DFT results

Within HSE, ZnTe (zinc telluride) (under uniaxial strain of -2.4% in the [110] direction) is found to have a computed minimum direct band gap of 2.160 eV. In experiments on unstrained ZnTe (cubic, F-43m), the band gap is 2.26 eV (300 K).
Au2ZnSiS4 (Pmn21) was studied in r2SCAN+D4, where its computed minimum direct band gap equals 1.925 eV.
monoclinic Al2S3 (aluminium sulfide) (C2/m) was studied in HSE06+D3(BJ), where its computed minimum direct band gap equals 3.255 eV. When Al2S3 (α, P61) is measured, the band gap is 4.1 eV (300 K).
Within LAK, hexagonal Ca2SrBr6 (P-62m) is found to have a computed minimum direct band gap of 4.575 eV.
Within HSE06+D3, monoclinic LaHTeSe (Pm) is found to have a computed minimum direct band gap of 2.522 eV.
Within r2SCAN0, In2S2BrI (Pmm2) is found to have a computed minimum direct band gap of 3.424 eV.
rhombohedral Ga7P4As3 (R3m) (fixed Al7P4As3 cell) was studied in GGA-PBEsol, where its computed minimum direct band gap equals 0.951 eV.
Within GGA-PBEsol, tetragonal Cu2GaBTe4 (I-4) (under uniaxial strain of +1% in the [100] direction) is found to have a computed minimum direct band gap of 0.917 eV.
Na2Cu2SSe (Amm2) was studied in HSE, where its computed minimum direct band gap equals 2.130 eV.
Within LDA+U, rhombohedral Cd2Zn5S5Te2 (R3m) (remark: doubtful: the gap is so narrow that the bands may be crossed or inverted) is found to have a computed minimum direct band gap of 0.118 eV.
Within DD-r2SCANH, orthorhombic ordered In0.25Ga0.75N (Amm2) ((001) in-plane biaxial strain of +1%) is found to have a computed minimum direct band gap of 2.005 eV. In the lab, In0.25Ga0.75N (alloy, P63mc) shows a band gap of 2.55 eV (film, 105 nm, 295 K, optical transmission).
Within r²SCAN, orthorhombic LaAuSe2 (Pnnm) ((010) in-plane biaxial strain of -1.5%) is found to have a computed minimum direct band gap of 1.865 eV.